First-principles data

compound  space group  system  functional  remark  result  experiment
ordered Hf0.6Ti0.4N  I4/mmm, tetragonal  neutral hydrogen in an interstitial position, 50-atom cell  r2SCAN+D3(BJ)-ATM  -  density of states within about 0.4 eV of the Fermi energy 0.379 states/eV per atom  -
Co4NiCu(11-20)  P3m1, trigonal  4.9 Å film  r2SCAN  -  density of states within about 0.2 eV of the Fermi energy 0.822 states/eV per atom; spin polarization near the Fermi level -62.39 %; largest single-site spin moment (m_max) 2.136 Bohr magnetons  -
NbIr  P4/mmm  Ca substituting for Ir, 1 in 16  mBEEF  doubtful: it includes the strain energy of another functional's geometry  ΔE_sub 3.8 eV  -
AgGaGeSe4  I-4, tetragonal  indium atom occupying a gallium lattice site, 1 in 5  r2SCAN  -  calculated largest gap near EF 1.570 eV; calculated ε(lowest unoccupied) − ε(highest occupied) 1.570 eV  undoped Ag0.5Ga0.5Ge0.5Se2 (alloy, I-42d): band gap = 1.85 eV (optical absorption)
LiSrCuF6  P312, trigonal  bromine atom occupying a fluorine lattice site, 1 in 18  PBEsol+DMFT  -  maximum long-time d-shell magnetic moment in the paramagnetic phase 1.827 Bohr magnetons; largest unscreened (instantaneous) d-shell local moment 1.868 Bohr magnetons  -
TaWSe4  Pmma, orthorhombic  neutral tungsten antisite on the selenium site (next to 2 Ta and 1 W), 24-atom cell  r2SCAN+rVV10  -  average nearest-neighbor outward relaxation at the defect site -0.100 Å; greatest distance moved by any host atom 0.132 Å  -
MgSnN2  I-42d  -  HSE06  -  cell parameter a 4.819 Å; c-axis length 9.543 Å; calculated density 5.127 g/cm3; mean NN distance 2.072 Å; min. internuclear distance 2.064 Å  -
corundum-type In2O3  R-3c, rhombohedral  rhenium atom occupying an indium lattice site, 1 in 16  r2SCAN+D3(BJ)-ATM  -  ΔE_sub 2.5 eV  -
Ti3RhPt2  -  thin film exposing the (110) face, about 8 Å thick ({110} on the underlying tetragonal axes), with Pd for the outermost Pt  HISS  -  calculated band gap 0.0 eV  -
ZrTi2C3(110)  I4/mmm, tetragonal  6.7 Å film  BEEF-vdW  -  electron work function 4.3 eV  -
Ba2PdSe(11-20)  R-3m, rhombohedral  9.1 Å film  HSE06  -  mean NN distance 3.114 Å; height difference between the highest and lowest nuclei in the film 6.837 Å; min. internuclear distance 3.084 Å  -
LiZn3Sc8Ni4  I4/mmm, tetragonal  -  r2SCAN  -  V/N 17 Å^3/atom  -
In3GaSe4  P1  neutral Ga vacancy (site 1 of 2), 32-atom cell, from the pure elements  r2SCAN+D3(BJ)  -  formation energy 2.7 eV  -
V4MoIr5(110)  P4/mmm, tetragonal  5.8 Å film  HSE06  -  electron work function 4.9 eV  -
Ti4PdS8  C2/m  Cl substituting for S (site 1 of 3), 1 in 16  GFN1-xTB (tight binding)  doubtful: it relaxed to a cell whose proportions differ from the given one's by over 8%  density of states within about 0.4 eV of the Fermi energy 1.910 states/eV per atom  -
titanite-type CaGe2O5  C2/c, monoclinic  tantalum atom occupying a germanium lattice site (6-fold site), 1 in 8  LDA  -  calculated largest gap near EF 2.700 eV; calculated ε(lowest unoccupied) − ε(highest occupied) 0.000 eV  -
Cs2Sb2Al2O7  P-3m1  -  HISS  -  calculated Eg^dir 5.299 eV  -
Ti2ZnN(001)  Cmcm, orthorhombic  4.1 Å film  r2SCAN  -  density of states within about 0.2 eV of the Fermi energy 0.682 states/eV per atom  -
NaAsS2  Cc, monoclinic  neutral arsenic antisite on the sodium site, 32-atom cell, from the pure elements  r2SCAN  -  formation energy 3.8 eV  -
LiNbO2  P63/mmc  Co substituting for Nb, 5.56% Co  r2SCAN+rVV10  -  net magnetic moment of the simulation cell (spin only) 4 Bohr magnetons; largest single-site spin moment (m_max) 2.485 Bohr magnetons  -
Ca2Sc3InO8  Cm, monoclinic  -  HSE06  -  average bond length from Sc to its 6 closest atoms 2.135 Å; average bond length from In to its 6 closest atoms 2.192 Å  -
YSeF  P4/nmm  neutral Y vacancy, 24-atom cell  MS-B86bl  doubtful  net magnetic moment of the simulation cell (spin only) 0.001 Bohr magnetons; largest single-site spin moment (m_max) 0.001 Bohr magnetons  -
Au2In2Bi(100)  Cmc21, orthorhombic  8.6 Å film  r2SCAN  -  mean NN distance 2.815 Å; height difference between the highest and lowest nuclei in the film 7.331 Å; min. internuclear distance 2.747 Å  -
YPt2Cu2  I4/mmm, tetragonal  neutral copper self-interstitial, 25-atom cell, from the pure elements  PET-OMAD-S (machine-learned potential)  -  formation energy 0.3 eV  -
TiAg2Cu3Al4(010)  Cm, monoclinic  8.3 Å film  HSE06  doubtful: it includes the strain energy of another functional's geometry  surface energy γ 1.1 J/m2  -
Sr3CaN2H2  R-3m, rhombohedral  -  HSE06  doubtful  hole eff. mass (directional harmonic avg.) 3.290 mₑ  -
InGa6As7  R3m, rhombohedral  neutral gallium vacancy (site 1 of 6), 42-atom cell, from the pure elements  HSE06  doubtful: it includes the strain energy of another functional's geometry  formation energy 4.1 eV  -
PtNi3Al4(100)  I4/mmm, tetragonal  4.1 Å film  PBEsol  -  surface energy γ 1.7 J/m2  -
Mg2TaN3  C2/c  (110) surface, 14.9 Å film  HSE06  -  electron affinity χ 1.9 eV  -
WO3  Pm-3m  Cu substituting for W, 1 in 8  MS-B86bl  -  calculated ε(lowest unoccupied) − ε(highest occupied) 0.000 eV  -
Sr4Ca3Zn2  C2/m, monoclinic  -  WC  -  density of states within about 0.2 eV of the Fermi energy 1.151 states/eV per atom  -
Ca6SeTeS4  C2, monoclinic  -  PBEsol  -  Debye temperature from elastic wave velocities 379.4 K  -